compound; symmetry; system; theory; remark; result; lab value
cubic ZrV2O7; Pa-3; Re incorporated on the Zr sublattice, site fraction 1/4; r2SCAN; -; "unit-cell parameter a 8.822 Å; per-atom volume change ΔV/V0 -3.073 %"; -
MoO2Cl2; -; H substituting for O (site 2 of 2) in a sheet, 1 in 8; HSE06; -; substitution energy E_sub 3.0 eV; -
RbBeCl3; C2/m; -; MS-PBEl; -; "calculated largest eigenvalue gap in the neighborhood of the Fermi level 6.563 eV; calculated electronic gap between occupied and empty levels 6.563 eV"; -
Ti3V2CrC6; C2/m; Sc incorporated on the Ti sublattice (site 1 of 2), site fraction 1/6; r2SCAN; -; "D(E) averaged from about 0.4 eV below to about 0.4 eV above EF 0.327 states/eV per atom; near-EF spin polarization 17.69 %; total magnetic moment per cell 4.044 μB; largest atomic spin magnetic moment 1.936 μB"; -
Cd3ZnSSe3; Amm2; neutral Se vacancy defect (next to 2 Cd and 2 Zn), pure-element reservoirs, 32-atom supercell; PET-OMAD-S (machine-learned potential); -; defect formation energy 3.0 eV; -
NbRh; Pmma; Ag incorporated on the Nb sublattice (site 1 of 2), site fraction 1/12; MACE-MPA-0 (machine-learned potential); -; substitution energy E_sub 1.0 eV; -
SrCa2Ga2; I4/mmm; (100) surface, 12.1 Å film; r2SCAN; -; surface formation energy 0.6 J/m^2; -
HgSn3SbAs(010) surface; P2_1/m; 8.2 Å slab; HISS; -; work function Φ 4.3 eV; -
Pb3O4(100) surface; Pbam; 6.8 Å slab; r2SCAN; -; valence band maximum below the vacuum level 6.4 eV; -
MgGePAs; I2_12_12_1; -; r2SCAN; -; conduction-band effective mass 0.40 m_0; -
HgTlInPbBr4; Cm; -; SevenNet-l3i5 (machine-learned potential); doubtful: it relaxed to a cell whose proportions differ from the given one's by over 8%; "Hill shear modulus 3.00 GPa; Hill-averaged Young's modulus 6.75 GPa; highest Γ-point phonon frequency of the simulation cell 111.4 cm⁻¹; ΔE_mix vs. C2/m HgTl2PbBr4 and C2/m HgIn2PbBr4 0.036 meV atom⁻¹; Poisson's ratio νH in the Hill approximation 0.123; polycrystalline longitudinal elastic wave velocity vl 1.127 km/s"; -
TiWCr2N2; P4mm; C incorporated on the N sublattice (next to 1 Cr, 1 Ti and 4 W), site fraction 1/8; r2SCAN; -; "unit-cell parameter a 2.945 Å; c 7.223 Å; avg. dopant–NN distance (6 neighbors) 2.080 Å; per-atom volume change ΔV/V0 0.428 %"; -
Nb6Ru7; R-3m; -; SevenNet-l3i5 (machine-learned potential); -; atomic volume 16 Å³/atom; -
Mg2YPd4Al; R-3m; (11-20) surface, 9.0 Å film; r2SCAN; -; "mean nearest-neighbour distance 2.642 Å; slab thickness d between the centres of the outermost atoms 7.115 Å; smallest interatomic separation 2.578 Å"; -
ilmenite NiTiO3; -; Al incorporated on the Ti sublattice, site fraction 1/8; r2SCAN; not the ground state; "unit-cell parameter a 5.000 Å; c 13.64 Å; avg. dopant–NN distance (6 neighbors) 1.946 Å; per-atom volume change ΔV/V0 -1.554 %"; -
RhPt2Al3(110) surface; P4/mmm; 6.2 Å slab; r2SCAN; -; surface formation energy 1.6 J/m^2; -
Mn2Fe2Co3; Imm2; (100) surface, 6.1 Å film; PBEsol; doubtful; "D(E) averaged from about 0.2 eV below to about 0.2 eV above EF 1.322 states/eV per atom; near-EF spin polarization -29.91 %; largest atomic spin magnetic moment 3.377 μB"; -
MgB4; Pnma; Ru incorporated on the Mg sublattice, site fraction 1/8; mBJ; doubtful: the moment doesn't fit the electron count, so bands are partly filled on this k-mesh; calculated electronic gap between occupied and empty levels 0.000 eV; -
MnFeRh4Al2; P4/mmm; Mg incorporated on the Mn sublattice, site fraction 1/4; r2SCAN; -; substitution energy E_sub -0.1 eV; -
ReCr2O6(100) surface; P4_2/mnm; 9.0 Å slab; HSE06; -; net spin moment 0.7 Bohr magnetons per atom; -
Ga2S2Se; I41md; -; r²SCAN+D3(BJ); -; "calculated largest eigenvalue gap in the neighborhood of the Fermi level 2.920 eV; calculated electronic gap between occupied and empty levels 2.920 eV"; -
GaS; Cm; -; PET-MAD-S 1.6+D3(BJ) (machine-learned potential); -; atomic volume 21 Å³/atom; GaS (P63/mmc): volume 21.57 Å³/atom (diffraction)
Ta3MoAs3P(010) surface; Cm; 5.0 Å slab; r2SCAN; -; surface formation energy 2.5 J/m^2; -
ZrSnSe4; Cmc21; sheet, 2 layers; HSE12s; -; calculated electronic band gap 1.2 eV; -
Fe2Ir5Ni2(110) surface; C2/m; 10.6 Å slab; r2SCAN; not the ground state; net spin moment 1.0 Bohr magnetons per atom; -
LaNi6Cu6; C2/m; neutral Cu vacancy defect (site 2 of 3), pure-element reservoirs, 26-atom supercell; SevenNet-l3i5 (machine-learned potential); -; defect formation energy 1.0 eV; -
MgZn3S3Te; Pm; neutral S vacancy defect (site 3 of 3), pure-element reservoirs, 32-atom supercell; r2SCAN; -; defect formation energy 4.1 eV; -
Sr2Rh; -; (111) film, about 8 Å thick; WC; -; D(E) averaged from about 0.2 eV below to about 0.2 eV above EF 1.035 states/eV per atom; -
PtAuGa2; P-3m1; neutral Pt vacancy defect, 36-atom supercell; r2SCAN; -; "mean radial displacement of the defect's first coordination shell (positive outward) -0.079 Å; largest displacement of a host atom 0.121 Å"; -
YSc5Ga2O2; Amm2; -; PBEsol; -; "polycrystalline longitudinal elastic wave velocity vl 6.322 km/s; polycrystalline shear wave velocity 3.765 km/s; θD from the mean sound velocity 484.1 K"; -
Sc2Fe3Cu(10-10) surface; P6_3/mmc; 4.2 Å slab; HSE06; -; work function Φ 3.1 eV; -
Mg3Zn5S3O2SeTe2; Pmm2; -; LDA; doubtful: it includes the strain energy of another functional's geometry; ΔE_mix vs. Pmm2 Zn8S3O2SeTe2 and Pmm2 Mg8S3O2SeTe2 -30.64 meV atom⁻¹; -